DFT results

LiNbO3-type ZnTiO3 (R3c) by PBEsol => calculated minimum direct energy gap 2.870 eV [measured: ZnTiO3 (R-3): band gap = 3.1 eV]
GaBAs2 (P-4m2) by GW (G0W0 from PBE) => calculated minimum direct energy gap 1.247 eV
Mo3SnS8 (P-6m2) by r2SCAN (remark: doubtful: the gap is so narrow that the bands may be crossed or inverted) => calculated minimum direct energy gap 1.388 eV
Ca2NH (P-3m1), in the unit cell of Ca2NF by GW (G0W0 from PBEsol) => calculated minimum direct energy gap 2.622 eV
LuTlPI (R3m) by HSE06@PBE => calculated minimum direct energy gap 3.028 eV
ZnHfO3 (R3c) by PBE0@PBE => calculated minimum direct energy gap 5.903 eV
ZrMo2O8 (P-3m1), +1.5% biaxial strain in the (0001) plane by GW (G0W0 from PBE) => calculated minimum direct energy gap 4.947 eV
BaPbSn2O6 (Amm2), -4.5% biaxial strain in the (100) plane, other dimensions held by r2SCAN => calculated minimum direct energy gap 3.702 eV
Sn5ZnO6 (Pmm2), [010] axis strained by +2%, remaining dimensions unchanged by PBE+D3 => calculated minimum direct energy gap 1.492 eV
Al3GaP4 (Cm), +1.2% uniaxial strain along [010] by LDA => calculated minimum direct energy gap 1.460 eV
CsRbZrCl6 (F-43m), -0.8% [110] uniaxial strain by PW91 => calculated minimum direct energy gap 3.647 eV
GeSSe, two-dimensional (2D) nanosheet by HSE03 => calculated minimum direct energy gap 1.284 eV
SiO2 (P6222), -3% biaxial (0001) strain at constant perpendicular cell length by HSE06@PBE => calculated minimum direct energy gap 7.705 eV [measured: unstrained SiO2 (P42/mnm): optical gap = 8.75 eV (single crystal, 290 K, optical absorption threshold)]
Hf2TiS3Se3 (Cm), (001)-plane biaxial strain: +0.75% by r2SCAN+D3(BJ) => calculated minimum direct energy gap 0.543 eV
Cd2V2O7 (C2/m), -1.2% biaxial strain in the (001) plane by PBE => calculated minimum direct energy gap 2.569 eV
B2AsSb (P-4m2), (001)-plane biaxial strain: +1% by GW (G0W0 from PBE) => calculated minimum direct energy gap 1.330 eV
SnCdZn4O6 (Cm) by r2SCAN => calculated minimum direct energy gap 1.422 eV
Ba2ZrTiO6 (Pmm2), [001] axis strained by +1.5%, remaining dimensions unchanged by HSE06 => calculated minimum direct energy gap 4.317 eV
zinc-blende BeS (F-43m) by LDA (VWN) => calculated minimum direct energy gap 5.427 eV
Ga2SiO5 (Pnma) by HSE06@PBE => calculated minimum direct energy gap 5.039 eV
CdZnC4N4S4 (I-4), +1.2% [001] uniaxial strain by HSE06@PBE => calculated minimum direct energy gap 4.983 eV
Zn3STe2 (C222), +2.4% biaxial (001) strain at constant perpendicular cell length by HSE06@PBE => calculated minimum direct energy gap 1.864 eV
CuPt-ordered In0.5Al0.5P (R3m), (0001)-plane biaxial strain: -3% by LDA => calculated minimum direct energy gap 1.586 eV [measured: In0.5Al0.5P (zincblende random alloy, F-43m): smallest direct gap = 2.6 eV (film, low-temperature optical absorption)]
zinc-blende ZnS (F-43m) by PBE => calculated minimum direct energy gap 2.226 eV [measured: band gap = 3.8 eV (zincblende, direct)]